monoclinic BaBiO3 [C2/m]; PET-OMAD-S (machine-learned potential); volume: 16.4 Å³/atom; vs experiment: volume 16.35 Å³/atom (diffraction)
CuPt-ordered InAs0.5Sb0.5; r2SCAN; volume: 31.8 Å³/atom
AsCu3S3Se [Cm], (010) plane strained biaxially by -2.25%; MACE-MPA-0 (machine-learned potential); volume: 19.0 Å³/atom
ordered YSi1.25Ge0.75 [C2]; r2SCAN; volume: 20.1 Å³/atom
AuMg3Si2Y3 [P-62m]; PET-MAD-S 1.6 (machine-learned potential); volume: 21.7 Å³/atom
Mg2O3Pb [Immm]; PBEsol; volume: 12.4 Å³/atom
Ge6PbSi5 [P3m1]; MACE-MPA-0 (machine-learned potential); volume: 23.3 Å³/atom
La2S2Se [R-3m]; rev-vdW-DF2; volume: 30.4 Å³/atom
AsLaSeSr [P2/m]; PBEsol; volume: 29.3 Å³/atom
CaPd2SiP [I4mm], -0.5% uniaxial strain along [100]; PET-OMat-S (machine-learned potential); volume: 17.3 Å³/atom
LuPdAl [Pnma], +1.5% uniaxial strain along [001]; PBEsol; volume: 18.6 Å³/atom
MoF6 (molybdenum(VI) fluoride) [Im-3m], at a pressure of 6 GPa; HSE06+D3; volume: 14.6 Å³/atom; vs experiment: MoF6 (Pnma) at ambient pressure: volume 14.84 Å³/atom (diffraction)